Calculated properties

Formula; Symmetry; measured; Functional; Remark; Result
Pb2Se3; C2/c; -; optB88-vdW; doubtful: it includes the strain energy of another functional's geometry; heat of formation -0.41 eV atom⁻¹
gray arsenic; -; volume 21.33 Å³/atom (78 K, diffraction); DFT (LDA); -; average volume per atom 20.4 Å^3/atom